crystal; space group; system; theory; calculated smallest direct gap [eV]; observed
ordered AlP0.25As0.5Sb0.25; P3m1; -; r2SCAN+D3(BJ); 0.930; -
ordered Cd0.5Hg0.5S (11-20) surface; P3m1; 8.4 Å thick film; HSE06@PBE; 2.150; -
Cd2HgS2Se; P3m1; (11-20) surface, 4.3 Å film; GGA-PBE; 1.696; -
cubic potassium hexafluorosilicate (110) surface; -; 5.7 Å thick film; GGA-PBE; 6.567; bulk K2SiF6 (Fm-3m): optical gap 9.6 eV (powder, 7.3 K, exciton peak in synchrotron VUV luminescence excitation spectrum)
rutile-type zinc fluoride (001) surface; -; 4.8 Å thick film; HSE06@PBE; 6.313; bulk ZnF2 (P42/mnm): band gap 7.0 eV
1T-hafnium disulfide; P-3m1; nanosheet, number of layers: 2; PBE0@PBE; 3.738; -
ordered GeS0.2Te0.8; Cm; -; GLLB-SC; 0.647; -
LiGaO2; P41212; (001) surface, 4.8 Å film; HSE06@PBE; 4.242; bulk LiGaO2 (Pna21): band gap 5.6 eV (powder, optical band gap)
rutile germanium dioxide (110) surface; P4_2/mnm; 9.4 Å thick film; HSE06@PBE; 3.060; bulk GeO2 (rutile, P42/mnm): band gap 4.68 eV
chalcopyrite silver gallium telluride (110) surface; -; 11.1 Å thick film; HSE; 2.028; bulk AgGaTe2 (chalcopyrite, I-42d): band gap 1.32 eV (298 K, direct)
zinc oxide (110) surface; F-43m; 4.8 Å thick film; HSE06@PBE; 3.170; bulk ZnO (zinc blende, F-43m): band gap 3.27 eV
rutile (titanium dioxide); -; (110) surface plane, 13.0 Å thick film; HSE; 3.633; bulk TiO2 (rutile, P42/mnm): smallest direct gap 3.2 eV
4H-SnS2; P63mc; sheet, 2 layers; HSE06@PBE; 2.471; bulk SnS2 (CdI2 type (C6), P-3m1): smallest direct gap 2.88 eV (direct transition, optical absorption)
BiO2Rb; C2/c; -; HSE; 3.176; -
ordered ZnS0.5Se0.5 (010) surface; Pmc2_1; 13.4 Å thick film; PBE+D3(BJ); 1.767; -
ordered SnS1.4Se0.6; Cm; nanosheet, number of layers: 2; vdW-DF-cx; 0.831; -